Computed values

r2SCAN predicts that the (100) surface of Y3Fe2B2N3 [I4/mmm] (3.4 Å film) (remark: doubtful: it includes the strain energy of another functional's geometry) has a surface energy σ of 2.08 J m⁻².

PBEsol gives a neutral Pt-on-Co antisite in CoPt2Ni2 [I4mm] (25-atom cell) an average displacement of first-nearest-neighbor atoms away from the defect site of 0.054 Å and a displacement d$_{max}$ of the most displaced host atom of 0.092 Å.

r2SCAN gives Al10 As10 Ga1 In1 Sb2 [Fmm2] (remark: doubtful) a reciprocal of the direction-averaged inverse hole effective mass of 0.376 m_0.

PBEsol+DMFT predicts that Co1 Cu1 Fe4 Pd2 [P4/mmm] has a largest paramagnetic-state d-shell local moment at long times of 2.366 μ_B and a maximum instantaneous local moment of a d shell of 2.661 μ_B.

In experiments on Ag2S (monoclinic phase I (distorted anti-PbCl2 type), P21/c), the band gap is 0.9 eV (synchrotron IR transmission). AM05 gives silver sulfide [Cmcm] a theoretical largest energy gap near the Fermi level of 1.052 eV and a theoretical occupied-unoccupied gap of 1.052 eV.

HISS predicts that a neutral missing Te atom ($\mathrm{V_{Te}}$) (site 2 of 2) in a sheet of In8 S3 Se3 Te2 (simulation box of 32 atoms) (remark: doubtful) has an ionization energy of 6.00 eV.

LDA gives a Na1 Rh1 Se2(11$\bar{2}$0) slab [R$\bar{3}$m] (slab thickness = 5.7 Å) a workfunction of 4.43 eV.

HSE06 predicts that Ta substituting for Ca ($\mathrm{Ta_{Ca}}$) in cubic antiperovskite Ca$_{3}$GeO [Pm$\bar{3}$m] (sublattice concentration 1/24) has a ΔE$_{sub}$ of 3.77 eV.

PBEsol predicts that In1 Mn8 [I4/mmm] has a theoretical E$_{gap}$ of 0.00 eV.

PBEsol predicts that a neutral C vacancy in a sheet of Sc2CF2 (35-atom cell) has a workfunction of 3.71 eV.

MACE-MPA-0 (machine-learned potential) gives Cd substituting for In ($\mathrm{Cd_{In}}$) in C1 In1 Y2 Zr1 [P4/mmm] (sublattice concentration 1/6) a ΔE$_{sub}$ of 0.88 eV.

PBEsol gives a (101)-oriented film of B2 Co2 Gd1 (around 10 angstroms thick, outermost cobalt swapped out for iridium) a mean density of states in a window of roughly ±0.2 eV centred on E$_{F}$ of 0.401 states/eV per atom, a spin polarisation near the Fermi level of 7.17 % and a maximum local spin moment of 6.978 μ_B.